Simulation summary

Calculations on a (100)-oriented tetragonal Hg2 Mg1 Te5 Zn2 surface (I-4m2, tetragonal) (8.9 Å slab) with HSEsol yield a calculated electronic band gap of 1.7 eV.
Calculations on tetragonal Cd1 Hg1 Mg1 Pb1 Se4 (I-4, tetragonal) with DFT (LDA) yield a calculated electronic band gap of 1.1 eV.
Calculations on the (100) surface of W5Ag2 (C2/m) (9.2 Å film) with HSE12s yield a calculated electronic band gap of 0.0 eV.
Calculations on monoclinic Be2 Cd1 S1 Se2 (Cc, monoclinic) with DSH yield a calculated electronic band gap of 3.9 eV.
With N12-SX, we obtain for zircon-type TmCrO4 a calculated electronic band gap of 1.4 eV.
Calculations on the (11-20) surface of Sc4RhAu2Ag (R-3m) (9.4 Å film) with DFT-HSE06 yield a calculated electronic band gap of 0.0 eV.
Calculations on the (010) surface of Pd2Au3Sn2 (C2/m) (7.0 Å film) with DFT-r2SCAN yield a calculated electronic band gap of 0.0 eV.
With DFT-HSE06, we obtain for a (101)-oriented tetragonal Ga3 Nb4 Ta1 surface (I4/mcm, tetragonal) (6.8 Å slab) a calculated electronic band gap of 0.0 eV.
With DFT-r2SCAN, we obtain for the (110) surface of Ta3Nb4Mn (P4/mmm) (11.3 Å film) a calculated electronic band gap of 0.0 eV.
With DFT-HSE06, we obtain for a (11-20)-oriented hexagonal In1 Se2 V1 surface (P-6m2, hexagonal) (4.9 Å slab) (remark: doubtful) a calculated electronic band gap of 0.2 eV.
With DFT-r2SCAN, we obtain for orthorhombic Ga1 Ge1 Mn4 (Cmcm, orthorhombic) a calculated electronic band gap of 0.0 eV.
With DFT-HSE06, we obtain for SrAl2As2 (P63/mmc) a calculated electronic band gap of 0.7 eV.
Calculations on monoclinic In2 Rb2 S1 Se3 (Pm, monoclinic) with DFT-r2SCAN yield a calculated electronic band gap of 1.7 eV.
With DFT-PBEsol, we obtain for a (010)-oriented monoclinic In4 N5 Sc1 surface (Cm, monoclinic) (7.0 Å slab) a calculated electronic band gap of 0.8 eV.
With HISS, we obtain for a (010)-oriented monoclinic Mg3 O4 Zn1 surface (Cm, monoclinic) (6.6 Å slab) a calculated electronic band gap of 4.9 eV.
Calculations on the (010) surface of CaLa2HfO6 (P21/c) (11.9 Å film) with DFT-PBEsol yield a calculated electronic band gap of 3.4 eV.
With DFT-PBEsol, we obtain for monoclinic Ge2 Ir1 Pt1 Si2 (C2/m, monoclinic) a calculated electronic band gap of 0.0 eV.
With BLYP, we obtain for a (110)-oriented tetragonal Au2 Cu1 Ta1 surface (P4/mmm, tetragonal) (8.2 Å slab) a calculated electronic band gap of 0.0 eV.
With sX-LDA, we obtain for rhombohedral Al1 Ba1 Zn2 (R3m, rhombohedral) a calculated electronic band gap of 0.0 eV.
Calculations on a (100)-oriented tetragonal Ag1 Cu1 Mg4 surface (I422, tetragonal) (9.7 Å slab) with HISS yield a calculated electronic band gap of 0.0 eV.
Experimentally, bulk P2 Sr1 (P21/c) has a band gap of 1.3 eV (UV-vis spectroscopy). With sX-LDA, we obtain for a (001)-oriented monoclinic P2 Sr1 surface (P2_1/c, monoclinic) (5.9 Å slab) a calculated electronic band gap of 0.6 eV.
Calculations on a (010)-oriented orthorhombic C1 Hf2 N2 Zr1 surface (Immm, orthorhombic) (11.4 Å slab) with DFT-r2SCAN yield a calculated electronic band gap of 0.0 eV.
Calculations on tetragonal B1 Ca1 Co1 (P4/nmm, tetragonal) with OFR2 yield a calculated electronic band gap of 0.0 eV.
Calculations on the (100) surface of Ti2BN (Cmcm) (6.2 Å film) with DFT-HSE06 yield a calculated electronic band gap of 0.0 eV.
With DFT-HSE06, we obtain for the (100) surface of SrPdMnGe2 (I-4m2) (4.3 Å film) a calculated electronic band gap of 0.0 eV.
With PBEsol+D3(BJ), we obtain for tetragonal Ga1 Ge2 Sb1 (I-42d, tetragonal) a calculated electronic band gap of 0.0 eV.
With DFT-r2SCAN, we obtain for a (001)-oriented inverse perovskite Sr3GeO surface (Pnma, orthorhombic) (7.1 Å slab) (remark: doubtful: the cell's symmetry or starting geometry may have kept it from a lower structure) a calculated electronic band gap of 0.3 eV.
Calculations on a (100)-oriented tetragonal Li1 Na2 P1 Se4 surface (I-4, tetragonal) (10.7 Å slab) with PBEsol+D3(BJ) yield a calculated electronic band gap of 1.6 eV.
With OFR2, we obtain for tetragonal Ga1 Ni2 Sc3 (P4/mmm, tetragonal) a calculated electronic band gap of 0.0 eV.
Calculations on the (110) surface of Ta2AuAl (P4/mmm) (4.0 Å film) with DFT-PBEsol yield a calculated electronic band gap of 0.0 eV.
With HISS, we obtain for a (100)-oriented orthorhombic Mo4 Nb2 W1 surface (Fmm2, orthorhombic) (6.3 Å slab) a calculated electronic band gap of 0.0 eV.
With DFT-HSE06, we obtain for Nd2Ni2Al (Immm) a calculated electronic band gap of 0.0 eV.